crystal  space group  system  experiment  theory  remark  result
AuCoF6  -  sheet  -  r2SCAN  -  conduction band minimum below the vacuum level 7.28 eV
Au4Cu2Zn3  -  (001) film, around 12 Å in thickness, indices relative to the ordered structure's axes  -  BEEF-vdW  -  calculated energy band gap 0.00 eV
Ta2PdAl3  P6_3/mmc, hexagonal  -  -  r2SCAN  -  ΔHf -0.58 eV/atom
HfZr2MoC4  R3m  -  -  PBEsol  -  second-order elastic constant C33 488.7 GPa; second-order elastic constant C44 208.3 GPa; ν (Hill average) 0.216; longitudinal acoustic velocity (polycrystalline average) 7.667 km/s; isotropic aggregate VS 4.614 km/s; elastic-constant Debye temperature TD 666.1 K
BaMgAgGa  R3m  (11-20) surface, 9.4 Å film  -  PET-OMat-S (machine-learned potential)  -  surface energy γ 0.53 J/m^2
Ti2Ta2Zn  Fmmm, orthorhombic  (010) surface plane, thickness t = 8.7 Å  -  SOGGA  doubtful: it includes the strain energy of another functional's geometry  surface energy γ 2.17 J/m^2
VSb3Se8  R-3m, rhombohedral  -  -  HSE06+D3(BJ)  -  magnetization M 0.17 μB per atom
TiTaNb2N4  P4mm  (110) surface, 10.8 Å film  -  MVS  -  density of states within about 0.2 eV of the Fermi energy 0.358 states/eV per atom
Cs2RhF4Cl2  I4/mmm, tetragonal  (100) surface plane, thickness t = 10.4 Å  -  r2SCAN+D3(BJ)-ATM  -  magnetization M 0.11 μB per atom
Ni5CuAl4  P4/mmm  (101) surface, 11.3 Å film  -  r2SCAN  -  density of states within about 0.2 eV of the Fermi energy 0.519 states/eV per atom
Sc7Cl12  R-3, rhombohedral  Al at the Sc position (AlSc) (6-fold site), 1 of 14 replaced  -  PBEsol  -  ΔE_sub 3.00 eV
ZrInSn2  P4/mmm, tetragonal  (110) surface plane, thickness t = 10.9 Å  -  PBEsol  -  workfunction 4.16 eV
InGaAl3Sb5  R3m, rhombohedral  (11-20) surface plane, thickness t = 8.8 Å  -  MACE-MPA-0 (machine-learned potential)  -  surface energy γ 0.46 J/m^2
La2Rh3CuGa4  P-4m2  Sn substituting for Ga (site 2 of 3), 1 in 16  -  SOGGA  -  ΔE_sub 0.11 eV
TaSSe  R3m, rhombohedral  sheet, number of layers: 4  -  r2SCAN+D3(BJ)  -  energy of cleavage 0.46 J/m^2
VMn2Zn  P4/mmm, tetragonal  neutral vanadium on the Zn site, supercell of 32 atoms  -  r2SCAN  doubtful  density of states within about 0.4 eV of the Fermi energy 0.459 states/eV per atom; spin polarization around the Fermi energy 0.68 %; net spin magnetic moment per cell 30.61 μ_B; highest spin magnetic moment among all atomic sites 3.455 μ_B
SrCO3  P2_1/m, monoclinic  (010) surface plane, thickness t = 7.6 Å  -  TPSS  -  ionization potential (IP) 5.82 eV
WP4  C2/c  -  -  r2SCAN+SOC  -  density of states within about 0.4 eV of the Fermi energy 0.120 states/eV per atom
ordered Cd0.6Hg0.4Se  Cm, monoclinic  In at the Cd position (InCd) (site 2 of 2), 1 of 9 replaced  -  PBEsol  -  ΔE_sub 0.38 eV
Nb3Si5C8  P3m1, trigonal  N at the C position (NC) (site 4 of 8), 12.5% N doping  -  r2SCAN+rVV10  -  density of states within about 0.4 eV of the Fermi energy 0.393 states/eV per atom
HgZn2S3  -  (11-20) film, thickness t ≈ 8 Å (ordered-cell indices), Te substitution at the outermost S sites  -  PBEsol+D3(BJ)  -  calculated energy band gap 1.65 eV
RhIr2Te6  C2/m, monoclinic  -  -  LDA  -  density of states within about 0.4 eV of the Fermi energy 0.314 states/eV per atom
La7Pt28Al19Sn2  P1, triclinic  dopants far apart  -  r2SCAN-L  -  density of states within about 0.4 eV of the Fermi energy 0.305 states/eV per atom
Hf3Te2  I4/mmm  Al substituting for Hf (10-fold site), 6.67% Al  -  TASK  -  density of states within about 0.4 eV of the Fermi energy 0.439 states/eV per atom
La5Si2Sb  Fmmm, orthorhombic  neutral Sb on the Si site (SbSi) (site 2 of 2), 32-atom supercell, referenced to the pure elements  -  HSE06  doubtful: it includes the strain energy of another functional's geometry  E_form -1.00 eV
LaYSc6  P-6m2, hexagonal  -  -  r2SCAN  -  density of states within about 0.4 eV of the Fermi energy 1.608 states/eV per atom
Ir3Ge  I4/mcm, tetragonal  -  -  PBEsol  -  calculated energy band gap 0.00 eV
1T-PtS2  -  vanadium at the Pt position, 16.7% V doping  -  r2SCAN+D3(BJ)  -  lattice parameter a 3.534 Å; mean dopant–neighbour distance over the 6 closest atoms 2.402 Å; relative change in mean atomic volume -1.225 %
YNiGa  Pnma  -  -  r2SCAN  -  V/N 17.8 Å³/atom
GaI2  C2, monoclinic  (100) surface plane, thickness t = 20.6 Å  -  r2SCAN+rVV10  -  surface energy γ 0.14 J/m^2
RuSn3Pb5  Amm2, orthorhombic  -  -  HISS  doubtful: the cell and its end members may not have kept one structure  RuSn8–RuPb8 mixing energy (P-62m endmembers as reference) 17.27 meV/atom
MgB7  C2/m, monoclinic  Sr at the Mg position (SrMg) (2-fold site), 1 of 8 replaced  undoped MgB7 (Imma): band gap 1.9 eV (single crystal, UV-vis spectroscopy)  HSE06  -  calculated maximum gap around the Fermi energy 2.065 eV; calculated HOMO-LUMO gap 2.065 eV